* Ag₃Cu₃Al (R3m, rhombohedral): DFT-PBEsol formation energy per atom 0.03 eV/atom
* SiCoGe (Pnma, orthorhombic): PET-OMat-S (machine-learned potential) volume 14.5 Å³/atom
* Hf2Ni3CuGa2 (P3m1), -1.5% uniaxial strain along [0001]: PET-OMat-S (machine-learned potential) volume 14.5 Å³/atom
* Zr₂GeC MAX phase: MACE-MPA-0 (machine-learned potential) Voigt–Reuss–Hill shear modulus 85.66 GPa, Hill-averaged Young's modulus 216.4 GPa, elastic stiffness constant C11 262.9 GPa, elastic stiffness constant C12 99.14 GPa, elastic stiffness constant C13 100.7 GPa, elastic stiffness constant C33 244.8 GPa
* strontium hexafluorosilicate (SrSiF₆) (R3̄, rhombohedral): PET-MAD-S 1.6 (machine-learned potential) (remark: doubtful: it relaxed to a cell whose proportions differ from the given one's by over 8%) formation energy per atom -3.80 eV/atom
* Ni2AgIn4 (R-3m): MACE-MPA-0 (machine-learned potential) Voigt–Reuss–Hill shear modulus 23.99 GPa, Hill-averaged Young's modulus 63.79 GPa, elastic stiffness constant C11 89.19 GPa, elastic stiffness constant C12 47.41 GPa, elastic stiffness constant C13 46.97 GPa, elastic stiffness constant C33 102.2 GPa
* Pd₃Cu₂In₂ (C2/m, monoclinic): DFT-PBEsol formation energy per atom -0.33 eV/atom
* CZTS (Cu₂ZnSnS₄) (Ama2, orthorhombic), +1.6% uniaxial strain along [100]: DFT-PBEsol volume 19.6 Å³/atom [observed: unstrained Cu2ZnSnS4 (I-4): volume 20.02 Å³/atom (293 K, diffraction)]
* TaNiSi₂ (Cmcm, orthorhombic): optB86b-vdW average DOS within approximately ±0.2 eV of the Fermi level 0.479 states/eV per atom
* boron triiodide (BI₃) (P6₃/m, hexagonal), at 8 GPa: HSE06+D3 volume 27.1 Å³/atom [observed: BI3 (P63/m) at ambient pressure: volume 38.96 Å³/atom (diffraction)]
* wurtzite aluminum arsenide, +1% uniaxial strain along [0001]: DFT-PBEsol hole eff. mass (directional harmonic avg.) 0.278 m_0, energy relative to the unstrained structure 0.912 meV/atom, uniaxial stress (tension positive) 1.314 GPa
* La2SnI2 (R-3m): r2SCAN+D3(BJ) volume 40.4 Å³/atom
* KP3O8 (C2/m): DFT (LDA) hole eff. mass (directional harmonic avg.) 1.868 m_0
* calcium peroxide (CaO₂) (Pna2₁, orthorhombic): mBJ (remark: doubtful) electron effective mass m* 1.95 m_0
* Fe₂CoCuB₄ (Imm2, orthorhombic), -2.4% uniaxial strain along [100]: MACE-MPA-0 (machine-learned potential) energy relative to the unstrained structure 3.037 meV/atom, uniaxial stress (tension positive) -5.182 GPa
* CrPd₉Au₂ (I4/mmm, tetragonal): TM (remark: doubtful) net magnetic moment μ 0.28 μB/atom